Computed values

Calculations on Pt₄ZrS₅Se₅ [Cm] with r2SCAN+D3(BJ)-ATM yield a calculated band-gap energy of 0.69 eV.
With HSE06, we obtain for a (110) slab of Ga₂AuSc₃ [P4/mmm] (film thickness 7.2 Å) a work function φ of 3.98 eV.
Calculations on a P-for-C substitution (P_C) (site 2 of 5) in ordered Sn₀.₂Si₀.₈C [Cm] (1 of 15 replaced) with r2SCAN yield an energy of substitution of 1.84 eV.
Calculations on SnTi₂Pb₃O₉ [Cm] with PBEsol (remark: doubtful) yield a m_e* of 1.38 mₑ.
Calculations on a thin film exposing the (001) face of Sn₂Pd₈Pt (film thickness ~12 Å, plane indexed on the ordered lattice) with r2SCAN yield an electronic density of states near the Fermi level (within about 0.2 eV) of 0.544 states/eV per atom.
Calculations on a (010) slab of SnPb₂S₃ [Pmmn] (film thickness 12.4 Å) with PBEsol yield a mean distance to the closest neighbouring atom of 2.718 Å, a distance between the top and bottom atomic planes of the slab of 10.45 Å and a smallest interatomic separation of 2.675 Å.
With PBEsol, we obtain for Ge substituting for Al in CaAu8Al4 [C2/m] (1 in 8) an electronic density of states near the Fermi level (within about 0.4 eV) of 0.311 states/eV per atom.
Calculations on Sr2CuO2Cl [R-3m] with HSE06 yield a calculated max. energy gap near E_F of 4.087 eV and a calculated highest occupied to lowest unoccupied eigenvalue gap of 4.087 eV.
With r2SCAN, we obtain for the (010) surface of Sc5As4Se [Immm] (8.1 Å film) a mean distance to the closest neighbouring atom of 2.671 Å, a distance between the top and bottom atomic planes of the slab of 5.710 Å and a smallest interatomic separation of 2.598 Å.
Calculations on Ni₄Pd₅CuLa₂ [Cmmm] with r2SCAN yield a mean bond length at the Cu site for 8-fold coordination of 2.535 Å.
Calculations on a (100) slab of Sn₃InLa₃ [C2/m] (film thickness 11.4 Å) with PBEsol yield a calculated band-gap energy of 0.00 eV.
Calculations on the (100) surface of Na4InBr5 [I4/m] (14.4 Å film) with PBEsol yield an electron affinity χ of 1.98 eV.
With PET-OMat-S (machine-learned potential), we obtain for PtPdCo₂ [P1̄] a shear modulus (VRH average) of 67.11 GPa, a Hill-averaged Young's modulus of 179.2 GPa, a maximum phonon frequency at Γ (simulation cell) of 257.6 cm^-1, a Poisson's ratio (Hill) of 0.335, a polycrystalline longitudinal sound velocity of 4.565 km/s and a polycrystalline shear wave velocity of 2.273 km/s.
With MS-PBEl, we obtain for a Mo-for-Cr substitution (Mo_Cr) in Ru₃Cr [P6̄m2] (1 of 9 replaced) an electronic density of states near the Fermi level (within about 0.4 eV) of 1.000 states/eV per atom.
Calculations on AlMn [Pm3̄m] with HISS yield a largest on-site spin moment of 3.920 μB. Experimentally, AlMn (τ, P4/mmm) has an ordered moment of 1.94 μB (for Mn).
With TM, we obtain for a Cd-for-Li substitution (Cd_Li) in Hf₂ScLiO₆ [R3] (1 of 4 replaced) a calculated max. energy gap near E_F of 4.427 eV and a calculated highest occupied to lowest unoccupied eigenvalue gap of 0.000 eV.
Calculations on neutral antisite Sc on the Rh sublattice (Sc_Rh) in NiRhScY [F4̄3m] (32-atom cell, μ_i = μ_i(pure element)) with PBEsol+SOC yield an E_f of 2.66 eV.
With r2SCAN, we obtain for Sr substituting for Ba in BaAgSi [P213] (1 in 8) an electronic density of states near the Fermi level (within about 0.4 eV) of 0.489 states/eV per atom.
With PBEsol+DMFT, we obtain for CoNi2Cu4 [Immm] a maximum long-time d-shell magnetic moment in the paramagnetic phase of 1.244 μB, a largest unscreened (instantaneous) d-shell local moment of 1.691 μB and a quasiparticle mass renormalisation of 3.220.
Calculations on a Pb-for-Al substitution (Pb_Al) in A15 AlMo₃ (1 of 8 replaced) with PET-OMAD-S (machine-learned potential) yield an energy of substitution of 2.60 eV.
With PBEsol, we obtain for a neutral Mn-site vacancy (V_Mn) in FeMnZrP₂ [I4̄m2] (supercell of 25 atoms) an electronic density of states near the Fermi level (within about 0.4 eV) of 0.683 states/eV per atom.
With optB88-vdW, we obtain for the (11-20) surface of Ag2Al7 [P-31m] (7.6 Å film) (remark: doubtful: it includes the strain energy of another functional's geometry) a surface energy σ of 0.97 J/m2.
Calculations on a neutral S vacancy (6-fold site) in BaLaAgS3 [P21/m] (24-atom cell, from the pure elements) with MS0 (remark: doubtful: it includes the strain energy of another functional's geometry) yield an E_f of 3.42 eV.
With MS0, we obtain for In₃Zr₂Sc [Cmmm] an electronic density of states near the Fermi level (within about 0.2 eV) of 0.731 states/eV per atom.
With HSE12, we obtain for a (010) slab of Ga₂Ge₂O₇ [C2/m] (film thickness 12.8 Å) a calculated minimum direct band gap of 5.157 eV.
Calculations on a neutral Rh-site vacancy (V_Rh) in PtRhFe₄ [F4̄3m] (24-atom cell, μ_i = μ_i(pure element)) with vdW-DF-cx (remark: doubtful: it includes the strain energy of another functional's geometry) yield an E_f of 2.79 eV.
With EAM (force field), we obtain for a (101) slab of AgTi₂ [I4/mmm] (film thickness 5.6 Å) a surface energy σ of 1.36 J/m2.
With HSE06, we obtain for In substituting for Sr (9-fold site) in Sr4Ti3O10 [I4/mmm] (25% In) a calculated max. energy gap near E_F of 1.769 eV and a calculated highest occupied to lowest unoccupied eigenvalue gap of 0.000 eV. As measured, Sr4Ti3O10 (I4/mmm) has a band gap of 3.39 eV (film, 49.3 nm, in the basal plane, ellipsometry and reflectivity).
With r2SCAN, we obtain for Al₄Ag₆Ni₅Cu [Fmm2] a cell volume per atom of 13.9 Å³ per atom.
With PBEsol, we obtain for ordered Sc₀.₄Ga₀.₂Al₀.₄N [F222] (remark: doubtful: it relaxed to a cell whose proportions differ from the given one's by over 8%) a cell volume per atom of 12.1 Å³ per atom.
With HSE06, we obtain for In₂Ni₂Ca [C2/m] an electronic density of states near the Fermi level (within about 0.2 eV) of 0.422 states/eV per atom.
Calculations on Se substituting for S in KNaS [Pnma] (1 in 8) with PBEsol yield a calculated max. energy gap near E_F of 2.476 eV and a calculated highest occupied to lowest unoccupied eigenvalue gap of 2.476 eV.